Calculated properties

crystal	space group	case	theory	remark	result	experiment
NaSi2N3	Cmc21	-	HSE06	-	static k value 8.0	-
MgPd2Si	Pnma	-	r²SCAN+rVV10	-	calculated density 7.12 g/cm3; energy relative to competing phases 19 meV per atom; cohesive energy 4.54 eV/atom; electronic DOS g(E_F) 0.37 per eV per atom	-
LiSr3In	Cmcm	-	r²SCAN+rVV10	-	median-to-maximum ratio of the plasma frequencies along the three principal axes 0.91; solar absorptivity of a planar surface 43 %; visible light transmission (VLT) at 10 nm film thickness 53 %; Q_LSP (−ε′/ε″) at 633 nm 0.81; reflectivity at 633 nm 58 %; reflectance difference between polarizations at 633 nm 2 points	-
NaRh6As4	P-6m2	(30-31) surface	r2SCAN	-	surface formation energy 1.35 J/m²	-
PbGeTe2	Pm	-	r²SCAN+rVV10	-	incompressibility 35 GPa	-
SnS2	Fdd2	-	r²SCAN+rVV10	-	calculated density 3.33 g/cm3; energy relative to competing phases 122 meV per atom; cohesive energy 3.61 eV/atom	SnS2 (P-3m1): cohesive energy 3.49 eV per atom (heats of formation); SnS2 (α): density 4.5 g/cm³
CuAu-ordered GaAlAs2	P-4m2	carriers: both	a model fitted to full electron-phonon transport (PBEsol, on bands fitted to HSE06's, with spin-orbit coupling)	-	optimized power factor S²σ for electron doping (directional mean, model calibrated on full matrix elements) 30 μW/(cm K²); p-type PF_max (averaged over directions, model fitted to full electron-phonon matrix elements) 21 μW/(cm K²)	-
Zn2PBr	I-42d	-	HSE06	-	magnetic moment per atom 0.00 Bohr magnetons per atom	-
Co13Pt3	P-6m2	-	PBEsol	-	formation energy -0.03 eV/atom	-
PbGe3	P-4m2	wavelength: 1000, thickness: 10	r²SCAN+rVV10	-	smallest principal plasma frequency ħω_p 1.70 eV; median-to-maximum ratio of the plasma frequencies along the three principal axes 1; reflectivity at 1000 nm 47 %; Q_LSP (−ε′/ε″) at 1000 nm 0.00; CIE L* 72; CIELAB a* 1	-
Fe2NiAl	F-43m	-	r2SCAN	-	max. atomic moment 2.86 Bohr magnetons; volume magnetization μ_0M 1.27 T; abs((N_↑ − N_↓)/(N_↑ + N_↓)) at E_F 25 %	saturation moment per atom 1.115 μB (inverse Heusler, Hg2CuTi type, SQUID magnetometry)
BaHf15O31	P1	-	PBE0	-	calculated density 9.70 g/cm3; energy relative to competing phases 90 meV per atom	-
Y2NiIn2Sn4	Cmmm	-	r2SCAN	-	magnetic moment per atom 0.00 Bohr magnetons per atom	-
La2Pt8As	P4/mmm	-	r2SCAN	-	formation energy -0.64 eV/atom	-
Fe6Ga2B	Fm-3m	-	r2SCAN	-	formation energy -0.02 eV/atom	-
ThOSe	P4/nmm	-	r2SCAN	-	incompressibility 125 GPa	-
(211) Zr3In surface	Pm-3m	-	r2SCAN	-	surface formation energy 1.83 J/m²	-
Y2GeI2	R-3m	-	HSE06	-	computed E_gap 0.59 eV	-
Ba2LaWO6	P4/mnc	-	r2SCAN	the magnetic order is undecided	magnetic moment per atom 0.00 Bohr magnetons per atom	-
Rb2Sn2O3	R-3m	-	r²SCAN+rVV10	-	magnetic moment per atom 0.00 Bohr magnetons per atom	-
(010) double perovskite Sr2YIrO6 surface	P21/c	-	r2SCAN	-	surface formation energy 1.38 J/m²	-
monoclinic NaNiO2	-	start: r²SCAN	G0W0@r²SCAN	-	fundamental gap from single-shot GW on top of r²SCAN 1.13 eV; minimum spin-conserving direct band gap (r2SCAN+G0W0) 1.43 eV; exchange splitting of the conduction band minimum from G0W0 on top of r2SCAN 0.00 eV; valence band edge spin splitting (G0W0 on r2SCAN) 0.00 eV	-
(110) Ag4CdIn surface	F-43m	-	r2SCAN	perhaps lowered by a distortion	surface formation energy 0.61 J/m²	-
Ba8AuBi5	I-4	(110) surface	r²SCAN+rVV10	-	surface formation energy 0.58 J/m²	-
ZrHSe	Cm	-	G0W0@r²SCAN	-	τ_e at 2 eV (G₀W₀) 6.0 fs; single-shot GW inelastic MFP of excited electrons at 2 eV 1.8 nm	-
MgHg4Te5	R3m	-	r²SCAN+rVV10	-	cell volume per atom 34.5 Å3/atom	-
(102) ScHf surface	Pmma	-	r2SCAN	-	surface formation energy 1.65 J/m²	-
LiCu2Si	Fm-3m	-	r²SCAN with the coupling to phonons	-	Sommerfeld constant γ from r2SCAN 2.61 mJ/(mol K²)	-
Ca6N3IBr2	P-3m1	-	r2SCAN	-	computed minimum direct energy gap 2.80 eV	-
PbZr2O2	I4/mmm	-	HSE06	-	magnetic moment per atom 0.00 Bohr magnetons per atom	-
MnSbO4	P21/c	temperature: 300, mass of: Sb, mass: 180.9	Boltzmann equation in r²SCAN, with Sb's mass set to 180.9	-	mean relative phonon linewidth at 300 K (BTE, r2SCAN, one element's mass changed) 1.18 %; wave-like tunneling fraction of the lattice thermal conductivity at 300 K from the Boltzmann transport equation in r2SCAN with the mass of one element altered 1.85 %; four-phonon contribution to the total scattering rate of heat-carrying phonons at 300 K with one element's mass modified (BTE, r2SCAN) 2.3 %; Λ_50 at 300 K (phonon BTE, r2SCAN, mass of one element changed) 53.1 nm	-
ZrRhCu	Pnma	-	r2SCAN	-	calculated density 8.87 g/cm3; energy relative to competing phases 58 meV per atom; cohesive energy 5.54 eV/atom; electronic DOS g(E_F) 0.50 per eV per atom	-